Crystal & Symmetry & Method & Remark & Result & experimental value \\
\hline
LaIrSiC & P4/nmm, tetragonal & PBEsol & - & stiffness matrix element C33 266.0 GPa; stiffness matrix element C44 70.70 GPa; polycrystalline Poisson's ratio ν (Hill average) 0.287; longitudinal acoustic velocity (polycrystalline average) 5.329 km s⁻¹; transverse sound velocity vt of the polycrystalline aggregate 2.912 km s⁻¹; Debye temperature from elastic constants 376.4 K & - \\
RbK2H2F & I4/mmm & optB88-vdW & - & volume 22.0 Å3/atom & - \\
CV₂ & P-3m1, trigonal & LDA & without LO-TO splitting & highest optical phonon frequency at Γ 716 1/cm & - \\
A15 Nb₃Te & - & r2SCAN & - & electron-phonon interaction constant lambda 0.643; mean free path of electrons at 300 K 4.014 nm & - \\
Ba3PbTa2O9 & P-3m1 & MACE-MPA-0 (machine-learned potential) & - & GH 47.87 GPa; Young's modulus (Voigt–Reuss–Hill average) 125.4 GPa; stiffness matrix element C11 184.9 GPa; stiffness matrix element C12 71.41 GPa; stiffness matrix element C13 79.64 GPa; stiffness matrix element C33 161.3 GPa & - \\
InGa₅NPBi₄ & Pmm2, orthorhombic & PBEsol & - & D(E) averaged from about 0.4 eV below to about 0.4 eV above EF 0.153 states/eV per atom; GH 24.32 GPa; Young's modulus (Voigt–Reuss–Hill average) 63.35 GPa; polycrystalline Poisson's ratio ν (Hill average) 0.303; longitudinal acoustic velocity (polycrystalline average) 3.470 km s⁻¹; transverse sound velocity vt of the polycrystalline aggregate 1.846 km s⁻¹ & - \\
Ag₃Tl₂BiO₆ & C2/m, monoclinic & HSE06 & - & ΔHf -0.50 eV per atom & - \\
HfPtGe2 & P4/nmm & r2SCAN & - & minimum optical phonon frequency ω_min at the Γ point (imaginary modes negative) 64.95 1/cm & - \\
InBi₂AsTa₄O₁₆ & P1, triclinic & rVV10 & doubtful: it includes the strain energy of another functional's geometry & ΔHf -2.42 eV per atom & - \\
NbAu & P21/m & BEEF-vdW & - & D(E) averaged from about 0.2 eV below to about 0.2 eV above EF 0.867 states/eV per atom; mean Fermi velocity ⟨vF⟩ 4.635 10⁵ m/s & - \\
Mg2CdZnS4 & Amm2 & PBEsol & - & ΔHf -1.06 eV per atom & - \\
In₃Al₃P₅Sb & Cm, monoclinic & HSE06 & - & computed Eg 1.55 eV & - \\
Li₂PbGeSe₄ & I-42m, tetragonal & vdW-DF3-opt2 & - & computed Eg 1.46 eV & - \\
ScCo₂Zr & Fm-3m, cubic & v2-sregTM & - & computed Eg 0.00 eV & - \\
Pb₂CdS₃ & Immm, orthorhombic & r2SCAN & - & volume 24.5 Å3/atom & - \\
KGeP & P6₃mc, hexagonal & PET-OMAD-S (machine-learned potential) & - & stiffness matrix element C44 23.94 GPa; polycrystalline Poisson's ratio ν (Hill average) 0.239; longitudinal acoustic velocity (polycrystalline average) 4.687 km s⁻¹; transverse sound velocity vt of the polycrystalline aggregate 2.743 km s⁻¹; Debye temperature from elastic constants 311.4 K & - \\
La₃ZnSn₂ & P4/mmm, tetragonal & PET-MAD-S 1.6 (machine-learned potential) & - & stiffness matrix element C44 25.40 GPa; polycrystalline Poisson's ratio ν (Hill average) 0.362; longitudinal acoustic velocity (polycrystalline average) 3.111 km s⁻¹; transverse sound velocity vt of the polycrystalline aggregate 1.449 km s⁻¹; Debye temperature from elastic constants 158.0 K & - \\
Hf₂V₃Co & R-3m, rhombohedral & MACE-MPA-0 (machine-learned potential) & without LO-TO splitting & highest optical phonon frequency at Γ 183 1/cm & - \\
RuGe & Pnma, orthorhombic & r2SCAN+rVV10 & - & computed Eg 0.00 eV & RuGe (B20 cubic, P213): band gap = 0.15 eV (ceramic, electrical resistivity) \\
NaLi₂AsBr₆ & R-3, rhombohedral & r2SCAN & - & εs 13.7 & - \\
MgZn₂C₃N₆ & C2/m, monoclinic & PET-OMat-S (machine-learned potential) & - & K0 96 GPa & - \\
Ta₃NbPd₈ & C2/m, monoclinic & HSE06 & - & volume 15.5 Å3/atom & - \\
LuAlSn & P-6m2, hexagonal & r2SCAN & - & D(E) averaged from about 0.2 eV below to about 0.2 eV above EF 0.522 states/eV per atom & - \\
Ti₂PtAu & P4/mmm, tetragonal & PBEsol & - & K0 191 GPa & - \\